DFT results

compound	symmetry	case	lab value	method	remark	result
(001) Cd3Rh2Ti3 surface	P4/mmm, #123	-	-	DFT-r2SCAN	-	vacuum work function 3.84 eV
BiYCaSe4	Pnma, #62	-	-	r²SCAN+rVV10	-	hydrogenic acceptor level depth E_A − E_V 37.3 meV; acceptor Bohr radius 8.3 Å; hydrogenic donor ionization energy E_D 18.2 meV; effective donor Bohr radius a_D 16.4 Å; static permittivity ε_s in the screened Coulomb potential of a point charge 23.7
(010) ordered Cd0.2Zn0.8Te0.8S0.2 surface	Imm2, #44	-	-	DFT-r2SCAN	-	surface energy σ 0.29 J/m^2
K2Sc2Bi2S	I4/mmm	-	-	r²SCAN+rVV10	-	magnetic moment per atom 0.00 μB/atom
GaMnRbF6	P312, #149	-	-	DFT-r2SCAN	-	mean atomic volume 16.9 Å³/atom
(101) Bi2ZnSr surface	I4/mmm, #139	-	-	r²SCAN+rVV10	-	surface energy σ 0.57 J/m^2
Pr2InTe	Cmcm	neutral In vacancy	-	r²SCAN+rVV10	4f moments left out	ΔM_tot per vacancy 0.00 μ_B
In2MgTe2S2	R-3m, #166	-	-	HSE06+D3	-	theoretical band gap 2.11 eV
LaKO2	R-3m, #166	-	-	DFT-HSE06	-	theoretical band gap 5.24 eV
pyroxene-type GaBiO3	-	-	-	an optimally tuned hybrid (PBE-based)	-	tuned short-range exact-exchange mixing parameter 22.8 %; position variance ⟨r²⟩ − ⟨r⟩² of the tuning Wannier function 1.00 Å²
ordered Hg0.5Cd0.5Te	P-4m2, #115	copper interstitial defect (Cu_i)	-	r²SCAN+rVV10	may include the filling of a band	binding energy of a single interstitial Cu atom -1.55 eV
Cd3BeSe4	P-43m	-	-	r²SCAN+rVV10	-	bulk modulus B_0 60 GPa
Bi3La5	P63/mcm, #193	-	-	r²SCAN+rVV10	-	density ρ 8.06 g/cm³; energy relative to competing phases 14 meV atom⁻¹; cohesive energy 4.61 eV per atom; DOS at the Fermi level 0.72 per eV per atom
CaSiF6 (calcium fluorosilicate)	R-3, #148	(01-12)-oriented surface	-	DFT-r2SCAN	-	surface energy σ 0.41 J/m^2
ferroelectric lithium niobate	-	-	-	r²SCAN+rVV10	-	magnetic moment per atom 0.00 μB/atom
(001) ZnSrGe2 surface	Cmcm, #63	-	-	DFT-r2SCAN	-	vacuum work function 3.61 eV
MgPdAl	Imma	(100) surface	-	DFT-r2SCAN	-	vacuum work function 4.24 eV
LiCu2Sn	P63/mmc	(11-20) surface	-	DFT-PBEsol	-	vacuum work function 4.16 eV
(001) Ba2KO surface	Cmme, #67	-	-	DFT-r2SCAN	-	r2SCAN molecular adsorption energy of NH3 -0.52 eV
ZrOTe	P4/nmm	-	-	r²SCAN+rVV10	-	mean atomic volume 19.9 Å³/atom
defect chalcopyrite cadmium aluminum selenide	-	-	-	DD-r²SCANH with spin-orbit coupling	-	DD-r2SCANH minimum direct gap minus fundamental gap 0.00 eV
In17Mo3SbO36	P1	-	-	DFT-HSE06	-	heat of formation -1.62 eV per atom
Zn5K2As4	Cmcm, #63	-	volume 21.57 Å³/atom (173 K, diffraction)	r²SCAN+rVV10	-	mean atomic volume 21.1 Å³/atom
La3BiO6	Ia-3	-	-	DFT-r2SCAN	-	density ρ 6.62 g/cm³; energy relative to competing phases 51 meV atom⁻¹; cohesive energy 6.17 eV per atom
Ni2BiTe2	P63/mmc, #194	-	-	r²SCAN+rVV10	-	elongation of the equilibrium morphology 1; flatness of the Wulff polyhedron 2.83; percentage area of the main crystallographic form in the equilibrium habit 55 %; area-averaged γ of the equilibrium crystal shape (ECS) 0.49 J/m^2; formation energy of a 5 nm nanoparticle -0.077 eV per atom; particle sphericity from the Wulff construction 0.78
AlBiTeO6	P312, #149	-	-	DFT-PBEsol	-	shear modulus μ 73 GPa; modulus of elasticity in tension 188 GPa
ZnSiSb2	I-42d	-	-	DFT-r2SCAN	-	magnetic moment per atom 0.00 μB/atom
Ge7MoTe16	C2	-	-	r²SCANh	-	theoretical band gap 0.71 eV
PtMgF6	R-3, #148	-	-	DFT-r2SCAN	-	shear modulus μ 30 GPa; modulus of elasticity in tension 71 GPa
(100) PdGeSb surface	P21/c, #14	-	-	RPBE	-	CO adsorption energy using the revised PBE functional of Hammer, Hansen and Nørskov -0.41 eV; COOH adsorption energy using the revised PBE functional of Hammer, Hansen and Nørskov 0.06 eV; difference in adsorption energies ΔΔE_ads(CO − COOH) at the RPBE level -0.47 eV
NiFe4	I4/m, #87	-	-	DFT-r2SCAN	-	mean atomic volume 11.6 Å³/atom
NiBaSi2	Pmmn, #59	-	-	DFT-r2SCAN	-	mean atomic volume 20.7 Å³/atom